First-principles data

tetragonal PdO (space group P42/mmc) was studied in r2SCAN meta-GGA, where its bulk modulus equals 181 GPa.
AlZnAsO (space group #29) was studied in SevenNet-l3i5 (machine-learned potential), where its bulk modulus equals 76 GPa.
ZrRhCoAl intermetallic (space group #216) was studied in GGA-PBEsol (remark: not the ground state), where its bulk modulus equals 180 GPa.
Within GGA-PBEsol, Au6Sn2Bi3Sb (space group Amm2) is found to have a bulk modulus of 85 GPa.
AuCu intermetallic (space group #187) was studied in GGA-PBEsol, where its bulk modulus equals 170 GPa. Experiment gives AuCu (alloy, Fm-3m) a bulk modulus of 163 GPa ((C11+2C12)/3 from measured elastic constants).
Within GGA-PBEsol, Na2Mg2SbAs (space group P4mm) (1 + 1 superlattice) is found to have a bulk modulus of 32 GPa.
Ta4Nb4Ni3Pd intermetallic (space group #107) was studied in MACE-MPA-0 (machine-learned potential), where its bulk modulus equals 193 GPa.
Within GGA-PBEsol, the magnesium cadmium zinc sulfide Mg2CdZn3S6 (space group #156) is found to have a bulk modulus of 67 GPa.
W2TaMo3 (space group Cmm2) was studied in GGA-PBEsol, where its bulk modulus equals 281 GPa.
Within GGA-PBEsol, Ir2Ag3 (space group R-3m) is found to have a bulk modulus of 207 GPa.
Within PET-OMAD-S (machine-learned potential), NbW3 (space group P4/mmm) is found to have a bulk modulus of 258 GPa.
Within EAM (force field), Mo2PtCu intermetallic (space group #25) is found to have a bulk modulus of 128 GPa.